A neutral P-site vacancy (next to 4 Al) in InAlP2 (P-4m2) (cell size N_atoms = 32) was studied in rSCAN (remark: doubtful), where its total spin magnetic moment of the cell equals 1 μB. SnGe(010) surface (Imm2) (7.2-Å-thick slab passivated with hydrogen) was studied in DFT-HSE06, where its ionisation energy equals 4.90 eV. HgZnS2(11-20) surface (R3m) (film thickness 4.0 Å) was studied in HSE06@PBE, where its calculated min. direct gap equals 2.884 eV. Within DFT-PBEsol, Y2Al3SnSi(010) surface (Cm) (film thickness 4.1 Å) is found to have a work function of 4.19 eV. Within DFT-PBEsol, α-tantalum hemicarbide(10-10) surface (P-3m1) (film thickness 5.4 Å) is found to have a work function of 3.76 eV. Within r2SCAN+D3(BJ), monoclinic molybdenum ditelluride is found to have an a-axis lattice constant of 6.318 Å, a length of lattice vector b of 3.492 Å and a unit-cell parameter c of 14.04 Å. Experiment gives MoTe2 (P21/m) a = 6.328, b = 3.475, c = 13.861 Å (1T' monoclinic, single crystal, synchrotron XRD, on the paper's own axes). The (111) surface of blue gold (AuIn2) (film thickness 11.3 Å) was studied in DFT-PBE (remark: doubtful: it includes the strain energy of another functional's geometry), where its surface energy γ equals 0.46 J m⁻². An ultrathin sheet of Zn2PI (R3m) (4L) was studied in r2SCAN+D3(BJ) (remark: doubtful), where its electron affinity χ equals 2.65 eV. A neutral Cs antisite on the Rb site in CsRbGeF6 (F-43m) (cell size N_atoms = 36) was studied in DFT-PBE, where its calculated width of the largest electronic gap close to E_F equals 5.995 eV and its calculated ε(lowest unoccupied) − ε(highest occupied) equals 5.995 eV. zinc-blende beryllium telluride(110) surface (film thickness 6.0 Å) was studied in LAK (remark: doubtful: it includes the strain energy of another functional's geometry), where its surface energy γ equals 0.46 J m⁻². Within DFT-HSE06, the (11-20) surface of InGa2SbAs2 (P3m1) (4.3 Å film) is found to have a calculated band gap E_g of 1.96 eV. Within DFT-HSE06, a N substitutional on O in Ba2MnMoO6 (Fm-3m) (N doping level: 16.7%) is found to have a calculated width of the largest electronic gap close to E_F of 2.085 eV, a calculated ε(lowest unoccupied) − ε(highest occupied) of 2.085 eV, a total spin magnetic moment of the cell of 4 μB and a highest spin magnetic moment among all atomic sites of 3.700 μB. Within DFT-PBEsol, Mn2SiS4 olivine (remark: not the ground state) is found to have an a-axis lattice constant of 12.49 Å, a length of lattice vector b of 7.313 Å and a unit-cell parameter c of 5.868 Å. As measured, it has a = 12.688, b = 7.429, c = 5.942 Å (diffraction, on the paper's own axes). Within PBE+D3(BJ), an ultrathin sheet of In3Te4 (R-3m) (1L) is found to have an average DOS within approximately ±0.2 eV of the Fermi level of 0.195 states/eV per atom. Within DFT (LDA), an ultrathin sheet of Ni2P2As3F3 (Cm) (1L) (remark: doubtful) is found to have an average DOS within approximately ±0.2 eV of the Fermi level of 0.222 states/eV per atom. Within r2SCAN+rVV10, a Sb substitutional on S (site 1 of 4) in WMo3S8 (Pmm2) (on 1 of 16 sublattice sites) (remark: doubtful: the moment doesn't fit the electron count, so bands are partly filled on this k-mesh) is found to have a total spin magnetic moment of the cell of 0.875 μB and a highest spin magnetic moment among all atomic sites of 0.163 μB.